Computed values

* orthorhombic ordered Ta₀.₅Nb₀.₅N (space group Imm2, orthorhombic), -3% biaxial strain in the (001) plane, other dimensions held: DFT-LDA (remark: doubtful: the gap is so narrow that the bands may be crossed or inverted) calculated band-gap energy 0.11 eV
* orthorhombic Co1 Mo1 Ru2 (space group Cmcm, orthorhombic): GGA-PBEsol calculated band-gap energy 0.00 eV
* orthorhombic Pb2 S3 Sn1 (space group Immm, orthorhombic), started as Imm2: HISS calculated band-gap energy 0.53 eV
* rhombohedral CH₆F₆N₃As (space group R-3m, rhombohedral): HSE06+D3(BJ) calculated band-gap energy 5.51 eV
* orthorhombic C₂H₂N₂S₂ (space group Pbca, orthorhombic): GW (G0W0 from r2SCAN) calculated band-gap energy 5.14 eV
* hexagonal copper aluminium disulphide (space group P6₃/mmc, hexagonal): PBEsol+SOC calculated band-gap energy 1.28 eV; vs expt.: CuAlS2 (chalcopyrite): band gap 3.5 eV (approximate)
* C6H4F4Br2N2 (space group P-1): HSE06+D3 calculated band-gap energy 4.79 eV
* orthorhombic K2 O2 Pd1 (space group Immm, orthorhombic): revTPSS calculated band-gap energy 1.60 eV
* Pt4ZrSTe9 (space group Cm), on the lattice of Hf4ZrSTe9: DFT-LDA calculated band-gap energy 0.00 eV
* orthorhombic Ge1 Hf1 Pt1 (space group Pnma, orthorhombic), +1.5% biaxial strain in the (010) plane, other dimensions held: HSE12s calculated band-gap energy 0.00 eV
* graphite (C) (space group P63/mmc), +0.75% uniaxial strain along [1-100]: HISS calculated band-gap energy 0.00 eV; vs expt.: unstrained C (graphite, P63/mmc): band gap 0.0 eV (0 K)
* tetragonal silver aluminum diselenide (space group P-4m2, tetragonal), -1.5% biaxial strain in the (001) plane: HSEsol calculated band-gap energy 1.77 eV; vs expt.: unstrained AgAlSe2 (chalcopyrite, I-42d): band gap 2.55 eV
* tetragonal Mg2 Y3 (space group P4/mmm, tetragonal), at 6 GPa: HSE calculated band-gap energy 0.00 eV
* cubic Ba4 Bi3 Li1 O12 (space group Im-3m, cubic), on the lattice of LiBa4Ta3O12: DD-r2SCANH calculated band-gap energy 2.90 eV
* orthorhombic As1 Ga6 P5 (space group C222, orthorhombic): GW (G0W0 from r2SCAN) calculated band-gap energy 2.16 eV
* orthorhombic Mn1 Ni1 Y1 (space group Pmma, orthorhombic): PBEsol+DMFT calculated band-gap energy 0.00 eV
* cubic Co3 Ge1 (space group Fm-3m, cubic): HSE calculated band-gap energy 0.00 eV
* trigonal Al5 Ga1 P6 (space group P31m, trigonal): GW (G0W0 from PBE) calculated band-gap energy 2.50 eV
* W5Se8Te2 (space group P3m1), on the lattice of Pt5Se8Te2: rev-vdW-DF2 calculated band-gap energy 0.00 eV
* monoclinic Au2 Ca1 Ge1 S2 Se2 (space group C2, monoclinic), +2.4% biaxial strain in the (100) plane, other dimensions held: PBE0 calculated band-gap energy 2.62 eV
* tetragonal ordered In₀.₇₅Al₀.₂₅As₀.₅Sb₀.₅ (space group P-4m2, tetragonal), +3.6% uniaxial strain along [100]: DFT-LDA calculated band-gap energy 0.00 eV
* rhombohedral tin monocarbide (space group R3m, rhombohedral): HSE calculated band-gap energy 1.64 eV
* trigonal Cd5 Se4 Te2 Zn1 (space group P3m1, trigonal): HSE calculated band-gap energy 0.86 eV
* Zn3HgCd6S2Te8 (space group P1): HSE calculated band-gap energy 1.30 eV
* tetragonal Co2 Rh1 Ti1 (space group P4/mmm, tetragonal): LAK calculated band-gap energy 0.00 eV
* orthorhombic Al1 Sn1 Zn1 Zr1 (space group Pmmm, orthorhombic): GGA-PBEsol calculated band-gap energy 0.00 eV
* FePbTeO6 (space group P312): HSE calculated band-gap energy 1.87 eV
* trigonal Au1 Cu3 In1 Pd1 (space group P3m1, trigonal): HSEsol calculated band-gap energy 0.00 eV
* trigonal Cd1 Pb5 Se1 Te5 (space group P3m1, trigonal), on the lattice of Pb5ZnSeTe5: TPSSh calculated band-gap energy 1.00 eV
* inverse spinel nickel gallium oxide (space group Imma, orthorhombic): LDA+U calculated band-gap energy 1.56 eV; vs expt.: NiGa2O4 (alloy, Fd-3m): band gap 3.8 eV (film, spectroscopic ellipsometry)
* Ca2MgAg4Cd3 (space group P-4m2): PBEsol+D3(BJ) calculated band-gap energy 0.00 eV
* triclinic F7 P1 Si1 (space group P-1, triclinic): r2SCAN+rVV10 calculated band-gap energy 4.13 eV